At the r²SCAN level, CuHg2GaTe4 (I-4) (remark: without LO-TO splitting) shows a highest phonon wavenumber at q = 0 (without LO–TO splitting) of 202 cm-1. According to PET-OMat-S (machine-learned potential), MoCs2F5 (P4/mmm, tetragonal) (remark: not the ground state; without LO-TO splitting) has a highest phonon wavenumber at q = 0 (without LO–TO splitting) of 499 cm-1. According to vdW-DF-C09, RuO4 (I-42m, tetragonal) (1.5 GPa) (remark: without LO-TO splitting) has a highest phonon wavenumber at q = 0 (without LO–TO splitting) of 957 cm-1. According to PBEsol, ordered Ga0.75Al0.25N (I-42m, tetragonal) ([001] axis strained uniaxially by -4.5%) (remark: without LO-TO splitting) has a highest phonon wavenumber at q = 0 (without LO–TO splitting) of 712 cm-1. At the r2SCAN+D3(BJ) level, PtSnZrS6 (Cm, monoclinic) (remark: without LO-TO splitting) shows a highest phonon wavenumber at q = 0 (without LO–TO splitting) of 371 cm-1. According to r²SCAN, Ga2Ru (Fddd, orthorhombic) (3 GPa) (remark: without LO-TO splitting) has a highest phonon wavenumber at q = 0 (without LO–TO splitting) of 300 cm-1. According to PBEsol, LuK3Br6 (C2/m, monoclinic) (using the K3LaBr6 cell parameters) (remark: without LO-TO splitting) has a highest phonon wavenumber at q = 0 (without LO–TO splitting) of 157 cm-1. According to Stillinger-Weber (force field), Zn2CdSTe2 (I-4m2, tetragonal) ([001] axis strained uniaxially by -3%) (remark: without LO-TO splitting) has a highest phonon wavenumber at q = 0 (without LO–TO splitting) of 401 cm-1. According to SevenNet-0+D3(BJ) (machine-learned potential), ordered InOI0.75Br0.25 (Cm, monoclinic) (remark: without LO-TO splitting) has a highest phonon wavenumber at q = 0 (without LO–TO splitting) of 505 cm-1. According to rVV10, NiAsS4 (C2/m, monoclinic) (remark: without LO-TO splitting) has a highest phonon wavenumber at q = 0 (without LO–TO splitting) of 336 cm-1. At the PBEsol+D3 level, PSF3 (Pmn21, orthorhombic) (1 GPa) (remark: without LO-TO splitting) shows a highest phonon wavenumber at q = 0 (without LO–TO splitting) of 919 cm-1. At the PBEsol level, Hg5S2Se2Te (R3m) (remark: without LO-TO splitting) shows a highest phonon wavenumber at q = 0 (without LO–TO splitting) of 256 cm-1. According to MACE-MPA-0 (machine-learned potential), SbGa3NAs3 (Pm, monoclinic) (remark: doubtful: it relaxed to a cell whose proportions differ from the given one's by over 8%; without LO-TO splitting) has a highest phonon wavenumber at q = 0 (without LO–TO splitting) of 415 cm-1. At the PET-OMAD-S+D3(BJ) (machine-learned potential) level, Mg2SCl2 (P-3m1, trigonal) (remark: without LO-TO splitting) shows a highest phonon wavenumber at q = 0 (without LO–TO splitting) of 384 cm-1. At the LDA level, ZnTe (P6422, hexagonal) ((11-20) plane strained biaxially by +2.4%, remaining dimensions unchanged) (remark: without LO-TO splitting) shows a highest phonon wavenumber at q = 0 (without LO–TO splitting) of 186 cm-1. As measured, unstrained ZnTe (zinc blende, F-43m) has a highest zone-centre phonon of 177 cm⁻¹ (single crystal, 300 K, off-resonance Raman). At the r²SCAN level, TiAl2 (P6/mmm) (remark: without LO-TO splitting) shows a highest phonon wavenumber at q = 0 (without LO–TO splitting) of 418 cm-1. According to PBEsol, InP (P42/mnm) (remark: without LO-TO splitting) has a highest phonon wavenumber at q = 0 (without LO–TO splitting) of 341 cm-1. As measured, InP (zinc blende (B3), F-43m) has a highest zone-centre phonon of 306.9 cm⁻¹ (confocal micro-Raman). According to PBEsol, Mg2SnGeS6 (R3) (remark: without LO-TO splitting) has a highest phonon wavenumber at q = 0 (without LO–TO splitting) of 356 cm-1. According to r²SCAN, Cr3V2 (I4/mmm, tetragonal) ((110) plane strained biaxially by +0.5%) (remark: without LO-TO splitting) has a highest phonon wavenumber at q = 0 (without LO–TO splitting) of 341 cm-1. At the r²SCAN level, HfZr3Pd2 (P4mm) (at 2 GPa) (remark: without LO-TO splitting) shows a highest phonon wavenumber at q = 0 (without LO–TO splitting) of 230 cm-1. According to r²SCAN, SrGeP2O8 (C2/m, monoclinic) (uniaxially strained by +1% along [010], zero transverse strain) (remark: without LO-TO splitting) has a highest phonon wavenumber at q = 0 (without LO–TO splitting) of 1203 cm-1. At the rVV10 level, ZrHf2SSe5 (Cm, monoclinic) ((001) plane strained biaxially by +2%) (remark: without LO-TO splitting) shows a highest phonon wavenumber at q = 0 (without LO–TO splitting) of 268 cm-1. According to PET-OMat-S+D3(BJ) (machine-learned potential), AsCl2Br (P1) (at 8 GPa) (remark: without LO-TO splitting) has a highest phonon wavenumber at q = 0 (without LO–TO splitting) of 339 cm-1. According to r2SCAN+D3(BJ)-ATM, zinc-blende ZnS (F-43m, cubic) (+2.25% shear deformation between [110] and [001]) (remark: without LO-TO splitting) has a highest phonon wavenumber at q = 0 (without LO–TO splitting) of 281 cm-1. In the lab, unstrained ZnS (F-43m) shows a highest zone-centre phonon of 277.5 cm⁻¹ (16 K, Raman scattering). At the PBEsol level, Zn3Cu2Y (P6/mmm, hexagonal) (remark: without LO-TO splitting) shows a highest phonon wavenumber at q = 0 (without LO–TO splitting) of 273 cm-1. According to r²SCAN, AgSbF6 (R-3, rhombohedral) (3 GPa) (remark: without LO-TO splitting) has a highest phonon wavenumber at q = 0 (without LO–TO splitting) of 645 cm-1. According to PET-OMat-S (machine-learned potential), La2NiZn (Amm2) (at 6 GPa) (remark: without LO-TO splitting) has a highest phonon wavenumber at q = 0 (without LO–TO splitting) of 198 cm-1. At the PBEsol level, ordered Al1.5Ga0.5NAs (Amm2, orthorhombic) (remark: without LO-TO splitting) shows a highest phonon wavenumber at q = 0 (without LO–TO splitting) of 574 cm-1. According to PBEsol, Co2MnMg (P4/mmm, tetragonal) ((001) plane strained biaxially by -2.25%) (remark: without LO-TO splitting) has a highest phonon wavenumber at q = 0 (without LO–TO splitting) of 307 cm-1. According to HSE06, Sn2NbZrSb2 (P4mm, tetragonal) (remark: without LO-TO splitting) has a highest phonon wavenumber at q = 0 (without LO–TO splitting) of 227 cm-1. At the optPBE-vdW level, Ga2Al2AsBi3 (P3m1) (remark: without LO-TO splitting) shows a highest phonon wavenumber at q = 0 (without LO–TO splitting) of 281 cm-1. At the SevenNet-0 (machine-learned potential) level, BiNiHf (F-43m, cubic) ((110) plane strained biaxially by -3%) (remark: without LO-TO splitting) shows a highest phonon wavenumber at q = 0 (without LO–TO splitting) of 184 cm-1.